Computed values

crystal, symmetry, system, method, result, expt.
Na2Sr2Ti9V2TcO28, R-3, -, r2SCAN+U, atomic volume 11 Å3/atom, -
Ga2Fe3Hf3Si, No. 189, -, r2SCAN, total magnetic moment per atom 0.0 μB per atom, -
Ga3TiSi2, No. 127, -, r2SCAN, total magnetic moment per atom 0.0 μB per atom, -
Al8Fe4La, No. 1, -, r2SCAN, bulk modulus B 105 GPa, -
Ni11Sb, No. 164, "double counting: fixed, bands: r2scan, kelvin: 600", "r2SCAN+DMFT at 600 K with a fixed double counting, paramagnetic", paramagnetic DMFT band gap 0.0 eV; largest equal-time local moment along one axis in DMFT 1.02 Bohr magnetons, -
Au4LaCs, No. 125, -, r2SCAN, density ρ 10.31 g/cm3; E_coh 3.46 eV per atom; electronic DOS g(EF) 0.572 per eV per atom, -
LaCmAu2, Amm2, transition: Néel, r2SCAN disordered spins, MFA antiferromagnetic ordering temperature T_N from disordered magnetic moments 138 K, -
Mo2ZrBa3O9, No. 5, -, r2SCAN+U, total magnetic moment per atom 0.0 μB per atom, -
ScCa2S4, No. 65, -, r2SCAN, bulk modulus B 42 GPa, -
MnMo2B2, No. 127, -, r2SCAN, bulk modulus B 276 GPa, -
CuTe, C2/m, no spin, r2SCAN+rVV10, E_f -0.1 eV per atom, "CuTe (Pmmn): formation enthalpy -23.5 kJ/mol (give or take 0.016, at 298 K, from the electromotive force of cells)"
MoInO3, No. 161, -, HSEsol, site magnetic moment (max.) 1.64 Bohr magnetons; saturation magnetisation μ_0M_s 0.00 T; ferromagnetic stabilization energy relative to the lowest competing magnetic order -33 meV per magnetic atom, -